B1 strontium monoxide, +2% biaxial strain in the (110) plane; r²SCAN; computed band gap 3.68 eV [observed: unstrained SrO (Fm-3m): band gap = 5.7 eV]
NiPtRu<sub>2</sub>Si<sub>2</sub> (P4/mmm); HSE06; computed band gap 0.00 eV
Si<sub>4</sub>TaTi (P2/c), +1.5% biaxial strain in the (100) plane; HSE06; computed band gap 0.00 eV
orthorhombic tungstia (Pbcn); HSEsol; computed band gap 2.71 eV [observed: WO3 (P21/c): band gap = 2.8 eV (approximate)]
Cu<sub>2</sub>LiY<sub>2</sub> (P4/mbm), at 4 GPa; r²SCAN; computed band gap 0.00 eV
SrGeS2 (P4/mmm); LDA; computed band gap 0.55 eV
Cs<sub>2</sub>NaO<sub>4</sub>Sb (I-4), at 2 GPa; r²SCAN; computed band gap 3.55 eV
W2MoVTe8 (P3m1), +1.5% biaxial strain in the (0001) plane; LDA; computed band gap 0.00 eV
La<sub>2</sub>O<sub>6</sub>SnSr (R3), +1% biaxial strain in the (0001) plane; HSE06; computed band gap 5.03 eV
OsPdSc<sub>2</sub> (P4/mmm); PBEsol; computed band gap 0.00 eV
BiK<sub>2</sub>O<sub>6</sub>Ru (Fm-3m), on the lattice of K2NbRuO6; PBEsol; computed band gap 0.00 eV
Ba<sub>2</sub>Na<sub>2</sub>O<sub>2</sub>S<sub>4</sub>U (P-1), +3.6% uniaxial strain along [001]; DD-r2SCANH; computed band gap 3.28 eV
NbVMo4 (P21/m), -1.2% biaxial strain in the (001) plane; PBEsol; computed band gap 0.00 eV
ordered In<sub>0.5</sub>Ga<sub>0.5</sub>P<sub>0.75</sub>As<sub>0.25</sub> (Pm), +0.75% biaxial strain in the (001) plane; PBEsol; computed band gap 0.22 eV
C<sub>4</sub>H<sub>6</sub>N<sub>2</sub>S<sub>3</sub> (P2<sub>1</sub>/c); HSE12; computed band gap 4.07 eV
ordered GeS<sub>0.25</sub>Te<sub>0.75</sub> (R3m); r2SCAN50 (remark: doubtful); computed band gap 1.83 eV
CHf<sub>2</sub>N<sub>3</sub>Zr<sub>2</sub> (P3m1), at 1.5 GPa; r2SCAN+rVV10; computed band gap 0.00 eV
Bi2WO6 (Aea2), -4.5% biaxial strain in the (001) plane, other dimensions held; r2SCANh; computed band gap 2.95 eV
BeMgSe<sub>2</sub> (P3m1); PBE0@PBE; computed band gap 4.32 eV
Ca4Ni4Si3Ge (R3); HISS; computed band gap 0.00 eV
ZrGeO4 (I41/amd); DD-r2SCANH; computed band gap 7.10 eV
AgIO<sub>2</sub>Sr<sub>2</sub> (R-3m); HSE06; computed band gap 3.79 eV
Ge<sub>4</sub>InNi<sub>3</sub>Y<sub>2</sub> (P-4m2); PBEsol+DMFT; computed band gap 0.00 eV
Ag<sub>5</sub>In<sub>4</sub>Ni (C2/m); TM; computed band gap 0.00 eV
Sn2BiSbTe5 (P1); PBEsol; computed band gap 0.00 eV
As<sub>2</sub>Cu<sub>2</sub>Pb (I-42d); HSE06; computed band gap 0.00 eV
BaFLaS<sub>2</sub> (P4/nmm), on the lattice of BaLaSe2F; rVV10; computed band gap 0.83 eV
diiron carbide (I4/mcm); BEEF-vdW; computed band gap 0.00 eV
Bi<sub>2</sub>O<sub>4</sub>Sr (C2/m), -1% biaxial strain in the (100) plane; HSE06+D3; computed band gap 3.97 eV
As<sub>2</sub>Sb<sub>2</sub>Te<sub>3</sub> (Pm), at 6 GPa; OFR2; computed band gap 0.00 eV
MgCd2Te3 (C2), +3% shear strain between [100] and [010]; HISS+SOC; computed band gap 1.69 eV
TiAg2Al (Fm-3m); HSE06; computed band gap 0.00 eV